First-principles data

Calculations on the point defect Zn_Ni in CuNiP (F4̄3m, cubic) (sublattice concentration 1/8) with HSE yield an electronic density of states near the Fermi level (within about 0.4 eV) of 0.424 states/eV per atom.
Calculations on Cu₂ZnSiSe₂Te₂ (Fmm2, orthorhombic) with HSE yield a calculated max. energy gap near EF of 0.897 eV and a calculated highest occupied to lowest unoccupied eigenvalue gap of 0.897 eV.
With mBEEF, we obtain for the point defect Ca_Mg in geikielite (magnesium titanate) (sublattice concentration 1/14) (remark: doubtful: it includes the strain energy of another functional's geometry) a ΔE_sub of -0.10 eV.
With PET-OMat-S (machine-learned potential), we obtain for W7Ni6 (R-3m) a C44 of 86.83 GPa, a Poisson's ratio (Voigt–Reuss–Hill average) of 0.339, a longitudinal sound velocity vl (polycrystalline) of 4.936 km/s, a polycrystalline transverse sound velocity of 2.437 km/s and a Debye temperature ΘD from the average sound velocity of 342.5 K.
With GGA-PBEsol, we obtain for the point defect v_Sb⁰ in Ca₂MgSbBi (Cmc2₁, orthorhombic) (relative to the pure elements, supercell of 30 atoms) an E_form of 3.25 eV.
With PET-OMAD-S (machine-learned potential), we obtain for the point defect Cd_Al (next to 6 Al, 2 Pt and 6 Rh) in Rh₅PtAl₆ (C2/m, monoclinic) (sublattice concentration 1/18) a ΔE_sub of 1.86 eV.
With GGA-PBEsol, we obtain for the point defect In_Sn (site 1 of 2) in Sn₂GeSi₁₁ (Cm, monoclinic) (sublattice concentration 1/6) (remark: doubtful) a net spin magnetic moment per cell of 0.200 μB and a largest single-site spin moment (m_max) of 0.021 μB.
Calculations on a neutral Al vacancy in TiVAl2 (P4/mmm) (36-atom cell, from the pure elements) with HSE (remark: doubtful: it includes the strain energy of another functional's geometry) yield an E_form of 3.43 eV.
With BEEF-vdW, we obtain for the (110) facet of cadmium fluoride (CdF₂) (P4₂/mnm, tetragonal) (thickness t = 7.2 Å) (remark: doubtful: it includes the strain energy of another functional's geometry) a surface energy γ of 0.42 J m⁻².
Calculations on the (101̄0) facet of Nb₂IrAl₃ (P6₃/mmc, hexagonal) (thickness t = 4.5 Å) with r2SCAN+SOC yield a surface energy γ of 2.08 J m⁻².
Calculations on the (001) surface of Ni8Sn2Sb (Immm) (16.4 Å film) with GGA-PBEsol yield a work function φ of 4.61 eV.
With DFT-LDA, we obtain for the (112̄0) facet of MgScCu₂Ga₂ (P3̄m1, trigonal) (thickness t = 4.2 Å) (remark: doubtful: it includes the strain energy of another functional's geometry) a surface energy γ of 1.48 J m⁻².
Calculations on Ti₁₂In₃Sn (Pmmm, orthorhombic) with HSE yield an electronic density of states near the Fermi level (within about 0.4 eV) of 1.050 states/eV per atom.
Calculations on the (001) facet of Sc₂TiNbGe₂ (P4̄m2, tetragonal) (thickness t = 7.3 Å) with r2SCAN+SOC yield a calculated VBM–CBM gap of 0.00 eV.
Calculations on the (010) facet of MgBe₂Te₃ (Cc, monoclinic) (thickness t = 12.6 Å) with mBEEF yield a calculated minimum direct energy gap of 2.837 eV.
With HSE, we obtain for the point defect v_Ti⁰ in TiCuAl₆ (Cmmm, orthorhombic) (relative to the pure elements, supercell of 32 atoms) (remark: doubtful: it includes the strain energy of another functional's geometry) an E_form of 2.66 eV.
With r²SCAN, we obtain for the (110) facet of V₅Al₄ (I4/mmm, tetragonal) (thickness t = 12.2 Å) an average nearest-neighbor distance of 2.570 Å, a z_max − z_min of the slab's atomic positions of 10.12 Å and a min. internuclear distance of 2.519 Å.
With GGA-PBEsol, we obtain for V4CrCo (P4/mmm) a softest optical mode frequency at q = 0 (negative if unstable) of 112.4 1/cm.
With HSE, we obtain for the (101) facet of Rb₂TeO₂F₄ (I4/m, tetragonal) (thickness t = 10.2 Å) an average nearest-neighbor distance of 2.110 Å, a z_max − z_min of the slab's atomic positions of 8.180 Å and a min. internuclear distance of 1.797 Å.
Calculations on the (010) facet of SrRh₂Bi₂ (P2₁/m, monoclinic) (thickness t = 9.5 Å) with TM (remark: doubtful: it includes the strain energy of another functional's geometry) yield a surface energy γ of 0.85 J m⁻².
Calculations on a neutral Ne interstitial in Ag2GaAl6 (C2/m) (27-atom cell) with r2SCAN+SOC yield an electronic density of states near the Fermi level (within about 0.4 eV) of 0.315 states/eV per atom.
With r2SCAN+rVV10, we obtain for the point defect P_Ni in wolframite-type nickel molybdate (sublattice concentration 1/4) (remark: not the ground state; doubtful) a calculated max. energy gap near EF of 0.472 eV and a calculated highest occupied to lowest unoccupied eigenvalue gap of 0.331 eV. Measurements on undoped NiMoO4 (P2/c) find a band gap of 1.7 eV (polycrystal, 295 K, optical reflectance edge).
With HISS, we obtain for the (001) facet of VW₅Mo₆ (Immm, orthorhombic) (thickness t = 19.9 Å) a work function φ of 4.85 eV.
Calculations on the (110) facet of ZrW₄Mo₅ (P4/mmm, tetragonal) (thickness t = 4.5 Å) with HSE (remark: doubtful: it includes the strain energy of another functional's geometry) yield a surface energy γ of 3.10 J m⁻².
With r2SCAN+D3(BJ), we obtain for the (100) surface of Ge9C (Imm2) (7.7 Å film) an E_vac − E_VBM of 4.69 eV.
With DFT-LDA, we obtain for Sn substituting for Si in bridgmanite (MgSiO3) (Pnma) (12.5% Sn) a calculated max. energy gap near EF of 5.037 eV and a calculated highest occupied to lowest unoccupied eigenvalue gap of 5.037 eV. Measurements on undoped MgSiO3 (enstatite, Pbca) find a band gap of 8.8 eV (300 K, normal-incidence specular reflectance).
With DFT-LDA, we obtain for Ta2WVS8 (P-6m2) a spin polarization P close to the Fermi level of -2.34 % and a largest single-site spin moment (m_max) of 0.523 μB.
Calculations on the point defect Zr_Sc in Sc₂CuAl (P4/mmm, tetragonal) (dopant: Zr, 12.5%) with DFT-LDA yield an electronic density of states near the Fermi level (within about 0.4 eV) of 0.760 states/eV per atom.
With GGA-PBEsol, we obtain for Na₃LiCu₂As₂ (Pm, monoclinic) a Hill-averaged shear modulus GH of 19.27 GPa, an isotropic Young's modulus in the Voigt–Reuss–Hill (VRH) scheme of 48.79 GPa, an excess enthalpy over a mechanical mixture of Cmcm Na₂CuAs and Cmcm Li₂CuAs of 21.66 meV per atom, a Poisson's ratio (Voigt–Reuss–Hill average) of 0.266, a longitudinal sound velocity vl (polycrystalline) of 4.009 km/s and a polycrystalline transverse sound velocity of 2.264 km/s.
Calculations on Cd2Zn4S2TeSe3 (Cm) with HSE yield a mean Te–neighbor distance (4 nearest neighbors) of 2.659 Å and a mean Se–neighbor distance (4 nearest neighbors) of 2.507 Å.
Calculations on the point defect S_Se⁰ (site 8 of 9) in Ti₂Sn₃SSe₉ (P1, triclinic) (30 atoms per supercell) with HSE12 yield an electronic density of states near the Fermi level (within about 0.4 eV) of 0.124 states/eV per atom.
Calculations on the point defect v_In⁰ (site 2 of 5) in In₅AlAs₃Sb₃ (Pm, monoclinic) (24 atoms per supercell) with optB86b-vdW yield a calculated highest occupied to lowest unoccupied eigenvalue gap of 0.000 eV.